rhombohedral aluminum carbide [R-3m] (+5.4% shear, axes [0001] and [11-20]) was studied in DFT-HSE06, where its lowest zone-center optical phonon frequency (negative if imaginary) equals 169.4 cm^-1.
Within r2SCAN+D3(BJ)-ATM, CuGaSeS [Cc] is found to have a mean atomic volume of 19.9 Å³/atom.
zinc-blende SiGe [F-43m] was studied in LAK, where its mean atomic volume equals 22.2 Å³/atom.
Within DFT-r2SCAN, Mo3Nb [Cmcm] is found to have a density of 9.797 g/cm^3, an avg. NN distance rNN of 2.745 Å, an a of 6.372 Å, a b-axis length of 8.988 Å, a unit-cell edge length c of 4.508 Å and a mean distance d_avg of the 8 nearest atoms from the Mo site of 2.756 Å.
BaSiF6 (barium hexafluorosilicate) [Fm-3m] was studied in DFT-PBEsol, where its compression modulus equals 49 GPa.
Be2Cd3Te5 [I-4m2] was studied in DFT-r2SCAN, where its εs equals 10.2.
In3GaAsN2Sb [Cm] was studied in DFT-HSE06 (remark: doubtful: it includes the strain energy of another functional's geometry), where its formation energy from the elements equals 0.06 eV/atom.
AlN (aluminum nitride) [F-43m] (+2.25% shear, axes [110] and [001]) was studied in GW (G0W0@r2SCAN), where its calculated direct band gap equals 6.077 eV. As measured, AlN (F-43m) has a smallest direct gap of 5.93 eV (film, spectroscopic ellipsometry).
Within DFT-PBEsol, Mg2Zn3S5 [R3m] (+3.38% shear, axes [1-100] and [11-20]) is found to have a lowest zone-center optical phonon frequency (negative if imaginary) of 44.07 cm^-1.
Within DFT-PBEsol, wurtzite zinc oxide [P63mc] ((10-10)-plane biaxial strain: -1%) (remark: without LO-TO splitting) is found to have a top zone-centre optical mode of 534 cm^-1. Measurements on ZnO (P63mc) find a highest zone-centre phonon of 552 cm⁻¹ (the silent B1 mode, at 10 K, by inelastic neutron scattering, on a single crystal).
Al2In2P2AsSb [P1] was studied in PET-OMat-S (machine-learned potential), where its polycrystalline longitudinal elastic wave velocity vl equals 4.853 km/s, its polycrystalline shear wave velocity equals 2.729 km/s and its θD from the mean sound velocity equals 304.2 K.
K4SSe [R-3m] was studied in PET-OMAD-S (machine-learned potential), where its compression modulus equals 18 GPa.